Formula & Symmetry & System & experiment & Theory & Remark & Result \\
\hline
MgCd$_{3}$O$_{4}$ & P$\bar{4}$3m, #215 & +1.5% uniaxial strain parallel to [110] & - & r2SCAN & without LO-TO splitting & top optical phonon 503 cm⁻¹ \\
YAu2Tl & Fm-3m & - & - & HSE06 & - & volume 22 Å³ per atom \\
NaRb$_{4}$NBr$_{2}$ & R$\bar{3}$m, #166 & - & - & PBEsol & - & energy of formation -0.6 eV per atom \\
Pt$_{4}$Al$_{3}$Ga & Im$\bar{3}$m, #229 & - & - & vdW-DF3-opt2 & - & energy of formation -0.8 eV per atom \\
Mg$_{2}$YFe$_{2}$ & I4/mmm, #139 & - & - & r²SCAN+rVV10 & - & calculated band gap 0.0 eV \\
Ru4PtAl5 & P4/mmm & on the lattice of Co4PtAl5 & - & r²SCAN-L & - & density of states within about 0.2 eV of the Fermi level 0.508 states/eV per atom \\
Ta2Hf5 & I4/mmm & - & - & HISS & - & calculated band gap 0.0 eV \\
VNbC$_{2}$ & I4$_{1}$/amd, #141 & - & - & HSE06 & - & density of states within about 0.2 eV of the Fermi level 0.398 states/eV per atom \\
BaTa$_{2}$O$_{6}$ & P$\bar{3}$1m, #162 & (0001) biaxial strain, ε = -0.8% & unstrained BaTa2O6 (hexagonal, P6/mmm): density = 7.65 g/cm³ (experimental density) & r2SCAN & - & lattice constant a 5.318 Å; lattice constant c 5.724 Å; density 7.049 g/cm³; mean distance to the nearest neighbour 2.068 Å; shortest distance from Ta to its first shell of neighbours 1.987 Å; longest distance from Ta to its first shell of neighbours 1.987 Å \\
SrZn2GaSi & I4mm & +2.4% uniaxial strain along [100] & - & r2SCAN & - & volume 20 Å³ per atom \\
A15 Fe & Pm-3n & -1.2% biaxial strain in the (001) plane & unstrained Fe (Im-3m): volume = 11.77 Å³/atom (300 K, diffraction) & PBEsol & - & volume 11 Å³ per atom \\
Ni3Pd3In2Sn4 & Imm2 & - & - & HSE06 & - & density of states within about 0.4 eV of the Fermi level 0.252 states/eV per atom; energy of mixing from Ni3InSn2 and Pd3InSn2 in the P6/mmm structure 25.78 meV/atom \\
ZrAuGa & F$\bar{4}$3m, #216 & +1.5% uniaxial strain parallel to [001] & - & PBEsol on HSE06 bands+SOC & doubtful & hole mobility at 300 K (along the stress) 72.75 cm²/(V s) \\
Sc$_{2}$InGaN$_{4}$ & P2/m, #10 & (001) biaxial strain, ε = +1.6% & - & PBEsol on HSE06 bands+SOC & doubtful & electron mobility at 300 K (mean over directions) 124.2 cm²/(V s); electron mobility at 300 K (in the strained plane, on average) 139.7 cm²/(V s); electron mobility at 300 K (normal to the strained plane) 93.07 cm²/(V s); hole mobility at 300 K (mean over directions) 90.25 cm²/(V s); hole mobility at 300 K (in the strained plane, on average) 68.19 cm²/(V s); hole mobility at 300 K (normal to the strained plane) 134.4 cm²/(V s) \\
CdAl2GeN4 & I-42m & - & - & PBEsol & without LO-TO splitting & top optical phonon 720 cm⁻¹ \\
BaAsO$_{3}$ & R3m, #160 & - & - & RS-DDH & - & calculated smallest direct gap 4.129 eV \\